1. GeSiCSn in Cm: DFT (PBEsol) (remark: doubtful: it includes the strain energy of another functional's geometry) heat of formation 0.4 eV per atom
2. Sn2GeSi in R3m: PET-OMat-S+D3(BJ) (machine-learned potential) lowest q = 0 optical phonon frequency ν_opt (minus sign if imaginary) 40.91 cm⁻¹
3. hexagonal trisodium bismuthide in P6₃/mmc: DFT (PBEsol) heat of formation -0.4 eV per atom [measured: formation enthalpy -190.5 kJ/mol]
4. Cu₂ScAlO₄ in P2/m, neutral Al vacancy, 32-site supercell: DFT (PBEsol) calculated energy gap between occupied and unoccupied states 0.000 eV
5. Hf₂SnS₆, 2D slab: HSE06@PBE EA 5.1 eV
6. In₄NPAs₂ in R3m, (112̄0)-oriented surface, film 10.2 angstroms in thickness: DFT (r2SCAN) (remark: doubtful: it includes the strain energy of another functional's geometry) E_surf 0.4 J/m²
7. ordered InSe₀.₇₅S₀.₂₅ in P3m1, As at the Se position (site 1 of 3), 1 in every 12 substituted: r²SCAN+D3(BJ) (remark: doubtful: it includes the strain energy of another functional's geometry) ΔE_sub 1.8 eV
8. Li₂RuSb₂ in Cmcm: vdW-DF-cx density of electronic states g(E) within roughly 0.4 eV on either side of the Fermi level 0.495 states/eV per atom
9. Cd₂PbBr₆, 2D slab: DFT (PBEsol) average in-plane Young's modulus Y_2D 20.88 N/m
10. W₂MoSi₆ in C2/m, (100)-oriented surface, film 11.7 angstroms in thickness: r²SCAN+SOC (remark: doubtful: it includes the strain energy of another functional's geometry) E_surf 2.6 J/m²
11. ordered Al₀.₂₅In₀.₇₅P in P4̄3m, neutral antisite In on the P sublattice, 32-site supercell: DFT (r2SCAN) calculated energy gap between occupied and unoccupied states 0.000 eV
12. argutite (germanium(IV) oxide), (100)-oriented surface, film 6.6 angstroms in thickness: HSE06@PBE E_vac − E_VBM 9.8 eV
13. Co₂PtPdSi₂ in P4̄m2: DFT (PBE) lattice parameter along the a axis 3.903 angstrom, lattice parameter c 5.459 angstrom
14. GaTe, sheet: DFT (PBE) E_vac − E_VBM 5.3 eV
15. Cs2H4AsPO8 in Pm: DFT (PBE) (remark: doubtful) hole conductivity effective mass (directional harmonic mean) 6.844 m₀
16. clinopyroxene MgGeO3 in C2/c: DFT (PBE) lattice parameter along the a axis 9.718 angstrom, unit-cell edge length b 9.053 angstrom, lattice parameter c 5.227 angstrom, density 4.266 g/cm^3, average nearest-neighbor distance 1.820 angstrom, conventional unit-cell parameter β 101.1 deg [measured: a = 9.604, b = 8.937, c = 5.16 Å (298 K, X-ray powder diffraction, on the paper's own axes); MgGeO3 (ilmenite, R-3): density 4.97 g/cm³]
17. ordered GaTe₀.₅Se₀.₂₅S₀.₂₅ in P3m1, Sn at the Ga position (site 4 of 4), 6.25% Sn doping: PBE+D3(BJ) lattice parameter along the a axis 3.912 angstrom, lattice parameter c 16.18 angstrom, average distance from the dopant site to its 4 nearest neighbors 2.763 angstrom, change in cell volume per atom 1.361 %
18. GaBP2 in R3m: PET-OMat-S (machine-learned potential) compression modulus 104 GPa
19. KNa3Te2 in P-4m2: DFT (PBE) heat of formation -0.9 eV per atom
20. LiBiHf₂O₆ in R3, Ni at the Li position, 1 in every 4 substituted: DFT (PBEsol) total spin moment per cell 1 μB, largest atomic spin magnetic moment 1.010 μB
21. ScTiN₂ in Pmmn, neutral N vacancy (next to 2 Sc and 4 Ti), 32-site supercell: DFT-LDA density of electronic states g(E) within roughly 0.4 eV on either side of the Fermi level 0.323 states/eV per atom
22. ordered AlSb₀.₅As₀.₅ in P4̄m2, Se at the As position, 1 in every 8 substituted: DFT (PBEsol) lattice parameter along the a axis 4.210 angstrom, lattice parameter c 5.859 angstrom, average distance from the dopant site to its 4 nearest neighbors 2.588 angstrom, change in cell volume per atom 0.164 %
23. Fe6Co4NiPt in C2/m: DFT (PBE) magnetization M 2.0 μB/atom
24. ordered GaP₀.₅As₀.₅ in Cm, S at the P position (site 2 of 2), 25% S doping: DFT (PBE) calculated largest spacing between adjacent energy levels near the Fermi level 0.405 eV, calculated energy gap between occupied and unoccupied states 0.000 eV [measured: undoped GaP0.5As0.5 (alloy, F-43m): band gap 2.0 eV (300 K)]
25. rhodium monogermanide in Pnma: DFT (PBEsol) volume per atom 15 A^3/atom [measured: volume 15.01 Å³/atom (diffraction)]
26. GaAlS₃ in C2/m, (001)-oriented surface, film 20.6 angstroms in thickness: DFT-LDA calculated energy band gap 1.2 eV
27. chromium silicon tritelluride in R3̄, 2D slab, 2L: r²SCAN+rVV10 EA 4.5 eV
28. 2H-WTe2 in P63/mmc, sheet, 3 layers: DFT (r2SCAN) E_vac − E_VBM 4.7 eV
29. Ga₄P₂NAs in Ima2: MACE-MPA-0 (machine-learned potential) volume per atom 19 A^3/atom
30. PdTa₂S₄Se₂ in C2/m: PBE+D3(BJ) heat of formation -0.9 eV per atom
31. Ti2OS2 in P-6m2, (11-20) surface, 5.0 Å film: DFT (PBEsol) average nearest-neighbor distance 2.136 angstrom, film thickness measured between the outermost atomic centers 3.688 angstrom, separation of the closest pair of atoms 1.804 angstrom
32. Cu₂WP₂Cl₂ in Fmm2: PBE0 calculated minimum direct band gap 2.317 eV